{"formula": "Cr3Si-type Mo₃Al", "case": "Bi dopant on an Al site, site fraction 1/8", "xc": "HSE06 hybrid DFT", "density of states within about 0.4 eV of the Fermi level [states/eV per atom]": 0.397}
{"formula": "Ga6Ti10C", "sg": "P-31m", "case": "Ge atom occupying a Ga lattice site (Ge_Ga), site fraction 1/18", "xc": "r2SCAN meta-GGA", "lattice constant a [Å]": 7.579, "lattice constant c [Å]": 5.288, "mean distance from the doped site to its 12 nearest neighbours [Å]": 2.833, "change in volume per atom [%]": -0.162}
{"formula": "GaFeMn", "sg": "I4mm", "case": "(110) surface plane, d_slab = 9.2 Å", "xc": "HSE06 hybrid DFT", "density of states within about 0.2 eV of the Fermi level [states/eV per atom]": 0.259, "spin polarisation near the Fermi level [%]": 14.58, "largest spin moment on one atom [μB]": 3.890}
{"formula": "MoNb3S7Se", "sg": "R3m", "case": "neutral S-site vacancy (V_S) (site 7 of 7), supercell size: 36 atoms, reference: pure elements", "xc": "r2SCAN+rVV10", "defect formation energy [eV]": 2.63}
{"formula": "LaNi6Ge4", "sg": "P-6m2", "case": "Zn substituting for Ge (9-fold site), 1 in 12", "xc": "DFT (PBEsol)", "substitution energy [eV]": 1.03}
{"formula": "Co7Hf4Ge3Si3", "sg": "R3m", "case": "neutral Hf-site vacancy (V_Hf) (12-fold site), supercell of 34 atoms", "xc": "r2SCAN meta-GGA", "mean outward shift of the defect site's first shell of neighbours [Å]": -0.070, "largest shift of a host atom [Å]": 0.188}
{"formula": "LiNbO3-type SnZnO3", "case": "Hf atom occupying a Sn lattice site (Hf_Sn), site fraction 1/8", "xc": "r2SCAN meta-GGA", "lattice constant a [Å]": 5.271, "lattice constant c [Å]": 14.07, "mean distance from the doped site to its 6 nearest neighbours [Å]": 2.085, "change in volume per atom [%]": 0.374}
{"formula": "SnGe3", "sg": "R3m", "case": "(11-20) surface plane, H-passivated thin film, t = 4.2 Å", "xc": "DFT (PBEsol)", "electron affinity [eV]": 3.29}
{"formula": "Al6CuNiPt2", "sg": "P3m1", "case": "neutral Al-site vacancy (V_Al) (next to 3 Ni and 3 Pt), supercell of 30 atoms", "xc": "HSE06 hybrid DFT", "density of states within about 0.4 eV of the Fermi level [states/eV per atom]": 0.208}
{"formula": "Rh4WMg3", "sg": "I4/mmm", "case": "(100) surface plane, d_slab = 10.9 Å", "xc": "SOGGA", "work function [eV]": 4.43}
{"formula": "Ba2ScSbO6", "sg": "Fm-3m", "case": "Sn substituting for Sb, 1 in 4", "xc": "optB86b-vdW", "remark": "doubtful", "net spin moment of the cell [μB]": 0.001, "largest spin moment on one atom [μB]": 0.000}
{"formula": "Pt2LaSrP2", "sg": "P-3m1", "xc": "MACE-MPA-0 (machine-learned potential)", "energy of formation [eV per atom]": -1.27}
{"formula": "L10 IrTa", "case": "neutral H interstitial (H_i), supercell of 32 atoms", "xc": "r2SCAN meta-GGA", "density of states within about 0.4 eV of the Fermi level [states/eV per atom]": 0.671}
{"formula": "Zn6S5Se", "sg": "P31m", "case": "(10-10) surface, 5.7 Å film", "xc": "HSE06 hybrid DFT", "calculated band gap [eV]": 3.72}
{"formula": "NiK4O4", "sg": "C2/m", "xc": "DFT (PBEsol)", "net moment [μB per atom]": 0.22}
{"formula": "Ta4GeSi", "case": "film, in (101) orientation,, film thickness ~8 Å", "xc": "r2SCAN meta-GGA", "density of states within about 0.2 eV of the Fermi level [states/eV per atom]": 0.730}
{"formula": "Cu4Mg8Ca", "sg": "C2/m", "case": "neutral H interstitial (H_i), supercell of 26 atoms", "xc": "r2SCAN meta-GGA", "density of states within about 0.4 eV of the Fermi level [states/eV per atom]": 0.383}
{"formula": "NbW4Mo2", "sg": "Fmm2", "xc": "PET-OMAD-S (machine-learned potential)", "lowest optical phonon at the zone centre (negative if imaginary) [cm⁻¹]": 49.14}
{"formula": "Ag2BaGeS4", "sg": "I222", "measured": "Ag2BaGeS4 (I-42m): volume 23.36 Å³/atom (diffraction)", "xc": "DFT (PBEsol)", "volume [Å³ per atom]": 22.9}
{"formula": "Zn2TlCsSb2", "sg": "P-3m1", "xc": "PET-OMat-S (machine-learned potential)", "energy of formation [eV per atom]": -0.20}
{"formula": "BiAu4Pd3", "sg": "I4/mmm", "case": "neutral Pd-site vacancy (V_Pd) (next to 8 Au and 4 Bi), supercell of 32 atoms", "xc": "SOGGA", "density of states within about 0.4 eV of the Fermi level [states/eV per atom]": 0.507}
{"formula": "rutile TiO2", "measured": "smallest direct gap 3.2 eV (rutile)", "xc": "SCAN", "calculated smallest direct gap [eV]": 2.170}
{"formula": "Ga8Ag3Y3", "sg": "C2/m", "case": "Sc atom occupying an Y lattice site (Sc_Y) (17-fold site), site fraction 1/6", "xc": "SevenNet-0 (machine-learned potential)", "substitution energy [eV]": 0.49}
{"formula": "CoPS", "sg": "Pca21", "case": "(100) surface plane, d_slab = 10.7 Å", "xc": "HSE06 hybrid DFT", "calculated smallest direct gap [eV]": 1.108}